First-principles data

Calculations on orthorhombic intermetallic MnIr3 (space group #63) (biaxially strained by +2% in the (001) plane) with PBEsol yield a cell length a of 5.488 angstrom, a b-axis length of 9.511 angstrom, a unit cell dimension c of 4.214 angstrom, a density ρ of 19.07 g/cm^3, an avg. NN distance r_NN of 2.618 angstrom and a shortest Ir–neighbor distance in the first coordination shell of 2.617 angstrom.

Calculations on V2GeO (space group Cmmm) (at 16 GPa) with revTPSS yield a DOS near E_F (about ±0.2 eV) of 0.490 states/eV per atom.

With r2SCAN, we obtain for hexagonal intermetallic RuPt (space group #187) (biaxially strained by +1.5% in the (11-20) plane) an out-of-plane strain normal to (11-20) of -1.377 %.

With HSEsol, we obtain for monoclinic Al2AsSb (space group #8) (Cm ordered phase, 44% dissimilar pairs) (remark: doubtful: it includes the strain energy of another functional's geometry) a total energy with respect to the Cm configuration with 61% unlike-atom pairs of 9.586 meV per atom.

Calculations on cubic lanthanum scandium aluminum oxide La2ScAlO6 (space group #225) with PBE yield a theoretical VBM–CBM gap of 3.18 eV.

Calculations on trigonal Na3BrI2 (space group #164) (biaxially strained by +3% in the (0001) plane, cell otherwise fixed) with PBE yield a low-frequency dielectric constant of 10.1.

With PET-OMat-S (machine-learned potential), we obtain for trigonal ytterbium magnesium antimonide YbMg2Sb2 (space group #164) (remark: doubtful: it relaxed to a cell whose proportions differ from the given one's by over 8%) a minimum optical phonon frequency ω_min at the Γ point (imaginary modes negative) of 84.80 1/cm.

Calculations on tetragonal ZnLaPO (space group #129) (biaxially strained by +1% in the (100) plane) with PET-OMAD-S (machine-learned potential) yield a strain-induced change in total energy of 1.152 meV per atom and an average in-plane stress (tensile positive) of 1.073 GPa.

With SevenNet-0+D3(BJ) (machine-learned potential), we obtain for tetragonal HZO (space group #115) (biaxially strained by +2% in the (001) plane) (remark: without LO-TO splitting) a top zone-centre optical mode of 623 1/cm.

With RPBE, we obtain for tetragonal scandium cobalt indium nitride ScCo6InN2 (space group #123) (biaxially strained by -3% in the (001) plane) a net magnetization of 0.51 μB/atom.

Calculations on hcp copper (biaxially strained by +2.25% in the (10-10) plane) with PBEsol yield a cell volume per atom of 11.6 Å³/atom. When unstrained Cu (Fm-3m) is measured, the volume is 11.81 Å³/atom (diffraction).

Calculations on monoclinic intermetallic Co2Pt3Ni (space group #12) (biaxially strained by -1% in the (001) plane) with PBEsol yield a DOS near E_F (about ±0.2 eV) of 1.079 states/eV per atom, a spin polarisation near the Fermi level of -63.34 %, a maximum local spin moment of 1.855 μB, a strain-induced change in total energy of 3.233 meV per atom and an average in-plane stress (tensile positive) of -4.027 GPa.